DFT results

Y2Ir2Si (space group C2/c), (101) surface by DFT (r2SCAN) → surface energy per unit area 1.43 J/m²
FeCuZn (space group P4/nmm), double counting: fixed, bands: pbesol, kelvin: 600 by PBEsol+DMFT at 600 K with a fixed double counting → magnetic-ion character at the poorer band edge in DMFT, set to 0 if gapless or if a wide band determines the gap 0.00 %
Ba2Sc2O5 (space group Pbam) by r²SCANh → magnetization M 0.00 μ_B/atom
lithium borohydride phase III by DFT (r2SCAN) → B_0 18 GPa [experimental value: LiBH4 (Pnma): bulk modulus 14.5 GPa]
Ti6InBi (space group Pm-3) by DFT-PBEsol → calculated E_gap 0.00 eV
K2Mn2Si3O9 (space group Pc) by DFT (r2SCAN) → G-modulus 31 GPa, elastic modulus 79 GPa
K2PbO2 (space group P-1) by DFT (r2SCAN) → r2SCAN high-frequency relative permittivity 3.60
FeSi2 (iron disilicide) (space group Cmce) by DFT (r2SCAN) → B_0 197 GPa [experimental value: bulk modulus 243.5 GPa]